Computed values

| compound | space group | case | lab value | functional | calculated band-gap energy [eV] |
|---|---|---|---|---|---|
| Ge2SSe | Pmc21 | sheet, 3 layers | bulk Ge2SSe (alloy, Pnma): band gap 1.28 eV (optical absorption) | HSE06@PBE | 1.49 |
| wurtzite magnesium oxide | P63mc | - | MgO (Fm-3m): band gap 7.77 eV (reflectance) | DFT (r2SCAN) | 4.22 |
| IrCoAl2 | - | (110) film, about 8 Å thick, with Ni for the outermost Al | - | DFT-PBEsol | 0.00 |
| trigonal tellurium(0001) surface | P3121 | 5.9 Å film | bulk Te (hexagonal, P3121): band gap 0.34 eV | HSEsol | 0.74 |